{"compound": "orthorhombic ThMnNi4", "space_group": "Pmma, no. 51", "method": "r2SCAN", "formation energy from the elements [eV atom⁻¹]": -0.36}
{"compound": "tetragonal HgSi2S5", "space_group": "P-4, no. 81", "method": "PBE", "magnetic moment per atom [μB/atom]": 0.00}
{"compound": "CaBe2Ge2", "space_group": "P4/nmm", "method": "r2SCAN", "mean atomic volume [Å³/atom]": 15.8, "measured": "volume = 16.03 Å³/atom (diffraction)"}
{"compound": "monoclinic ZnCoTe2O6", "space_group": "P21/c, no. 14", "method": "PET-OMat, harmonic (on a structure that the potential relaxed and DFT didn't)", "frequency of the softest zone-centre optic mode with a machine-learning interatomic potential (negative when imaginary) [cm⁻¹]": 54, "ML-potential frequency of the top Gamma-point phonon excluding the LO shift [cm⁻¹]": 666, "MLIP-predicted frequency of the softest cell-doubling mode (negative for an unstable mode) [cm⁻¹]": 40, "MLIP minimum phonon frequency ω_min (negative if imaginary, otherwise 0) [cm⁻¹]": 0, "highest phonon wavenumber calculated with a machine-learning force field [cm⁻¹]": 686, "average phonon frequency from a machine-learning interatomic potential [cm⁻¹]": 292}
{"compound": "monoclinic Pb2Au4SeS3", "space_group": "C2, no. 5", "method": "r²SCAN+rVV10", "formation energy from the elements [eV atom⁻¹]": -0.27}
{"compound": "monoclinic KLiCdS2", "space_group": "P2/m, no. 10", "method": "r²SCAN+rVV10", "D_calc [g/cc]": 3.24, "energy relative to the most stable decomposition products [meV/atom]": -26, "crystal binding energy relative to isolated atoms [eV atom⁻¹]": 3.25}
{"compound": "tetragonal La2Pt2Bi", "space_group": "P4/mbm, no. 127", "method": "PBE", "formation energy from the elements [eV atom⁻¹]": -1.09}
{"compound": "monoclinic TaNi3", "method": "r2SCAN", "theoretical VBM–CBM gap [eV]": 0.00}
{"compound": "KPd3Te3", "space_group": "P31m", "method": "r²SCAN+rVV10", "magnetic moment per atom [μB/atom]": 0.00}
{"compound": "tetragonal SmHg2Ga2", "space_group": "I4/mmm, no. 139", "method": "PBEsol", "PBEsol bandgap without the f bands for the valence state in the Hubbard-I approximation [eV]": 0.0}
{"compound": "trigonal Tl2LuYO4", "space_group": "P3m1, no. 156", "method": "HSE06+D3", "theoretical smallest direct band-gap energy Eg,dir [eV]": 2.74, "theoretical E_gap with SO coupling [eV]": 2.57, "D_calc [g/cc]": 9.38, "energy relative to the most stable decomposition products [meV/atom]": 39}
{"compound": "Cs4Zn2TeS3", "space_group": "Cm", "method": "r²SCAN+rVV10", "magnetic moment per atom [μB/atom]": 0.00}
{"compound": "KZnMoF6", "space_group": "P4/nmm", "method": "r2SCAN", "largest local moment [μ_B]": 1.65, "μ_0M_s [T]": 0.00, "lowest energy among non-FM spin configurations, referenced to FM [meV per magnetic atom]": -114}
{"compound": "monoclinic Zn3Al2CrO8", "space_group": "C2/m, no. 12", "method": "r²SCAN+U", "mean atomic volume [Å³/atom]": 9.9}
{"compound": "CrSbO3", "space_group": "Pnma", "method": "r²SCAN+U", "mean atomic volume [Å³/atom]": 11.4}
{"compound": "rhombohedral Ba2LaRuO6", "space_group": "R-3, no. 148", "method": "r2SCAN", "D_calc [g/cc]": 6.46, "energy relative to the most stable decomposition products [meV/atom]": -31, "crystal binding energy relative to isolated atoms [eV atom⁻¹]": 5.79}